- FeSi-type ruthenium monosilicide, Mn-for-Si substitution (Mn_Si), substituted fraction x = 1/16: r2SCAN substitution energy 1.43 eV
- Sr3Ir2Ga4 (space group C2/m, No. 12): HISS density of states within about 0.4 eV of the Fermi level 0.460 states/eV per atom
- Ge8SSe7 (space group Pm, No. 6), Br-for-Se substitution (Br_Se) (site 3 of 5), substituted fraction x = 1/14: PET-OMAD-S (machine-learned potential) (remark: doubtful: it includes the strain energy of another functional's geometry) substitution energy -0.03 eV
- CuO2Br, slab cut parallel to the (11-20) plane, ~9 Å thick, indexed on the ordered crystal's axes: BLYP net moment 0.00 μB per atom
- Ti5Ni3 (space group P4/mmm), (110) surface, 10.5 Å film: SevenNet-0 (machine-learned potential) surface energy 1.61 J/m²
- AgAuCu4Ga2Te8 (space group Imm2, No. 44): r2SCAN density 6.510 g/cm³, mean distance to the nearest neighbour 2.564 Å, lattice constant a 8.515 Å, lattice constant b 8.595 Å, lattice constant c 11.98 Å, mean distance from Au to its 4 nearest neighbours 2.687 Å
- α-SnS (space group Pnma), Mo substituting for Sn, 1 in 16: PBEsol (remark: doubtful: it relaxed to a cell whose proportions differ from the given one's by over 8%) substitution energy 2.09 eV
- BaSe2O5 (barium pyroselenite) (space group C2/c, No. 15), neutral interstitial Cu atom (Cu_i), pure-element reservoirs, 32-atom supercell: r²SCAN+D4 (remark: doubtful: it includes the strain energy of another functional's geometry) defect formation energy 1.51 eV
- Y5CN4 (space group R-3m), (11-20) surface, 6.9 Å film: r2SCAN density of states within about 0.2 eV of the Fermi level 0.416 states/eV per atom
- PdTl2Br2Cl4 (space group I4/mmm, No. 139), (101) face, 11.3 Å thick film: mTASK ionization potential 7.14 eV
- La4Sb3Bi (space group I4/mmm, No. 139), Te-for-Sb substitution (Te_Sb) (site 2 of 2), substituted fraction x = 1/12: PBEsol substitution energy -1.09 eV
- Rh2B (space group Pnnm, No. 58): OFR2 density of states within about 0.2 eV of the Fermi level 0.851 states/eV per atom
- Ta2NbGe2 (space group P4/mbm, No. 127), (100) face, 3.4 Å thick film: PBEsol+DMFT largest lasting moment of a d shell in the paramagnet 0.453 μB, largest instantaneous moment of a d shell 1.795 μB, mass enhancement of the quasiparticles 1.181
- VTaC2 (space group C2/m, No. 12): PBEsol (remark: without LO-TO splitting) top optical phonon 759 cm⁻¹
- β-silver gallate: HSE06 lattice constant a 5.605 Å, lattice constant b 7.150 Å, lattice constant c 5.512 Å [experiment: a = 5.562, b = 7.147, c = 5.469 Å (synchrotron powder XRD, on the paper's own axes)]
- SiSn (space group P4322, No. 95), (001) face, 4.5 Å film with H-terminated surfaces: r2SCAN ionization potential 5.67 eV
- Mo3RuN4 (space group P-6m2, No. 187), Mn-for-Mo substitution (Mn_Mo) (site 4 of 4), 5.56% Mn-doped: PBEsol (remark: doubtful) net spin moment of the cell 2.673 μB
- YSc2Zn (space group P4/mmm, No. 123), Mg-for-Zn substitution (Mg_Zn), substituted fraction x = 1/8: r²SCAN+rVV10 density of states within about 0.4 eV of the Fermi level 1.170 states/eV per atom
- Ga4AlAs5 (space group Cm), (010) surface, 8.1 Å film: PBEsol+D3(BJ) (remark: doubtful: it includes the strain energy of another functional's geometry) surface energy 0.98 J/m²
- Ta3NbC (space group C2/m, No. 12), (110) face, 12.5 Å thick film: vdW-DF3-opt2 theoretical band gap 0.00 eV
- In3GaAl3As7 (space group Imm2, No. 44), neutral As monovacancy (V_As) (site 3 of 7), 28-atom supercell: PBEsol mean outward shift of the defect site's first shell of neighbours -0.185 Å, largest shift of a host atom 0.756 Å
- BaSr3Mg2Si4O14 (space group Cm, No. 8): SevenNet-0 (machine-learned potential) bulk modulus 82 GPa
- Sc2AgGa2 (space group P4/mbm, No. 127), neutral interstitial H atom (H_i), pure-element reservoirs, 30-atom supercell: PBEsol defect formation energy -0.49 eV
- Ba3Ag4In2 (space group C2/m, No. 12): TM (remark: doubtful: it includes the strain energy of another functional's geometry) energy of formation -0.21 eV per atom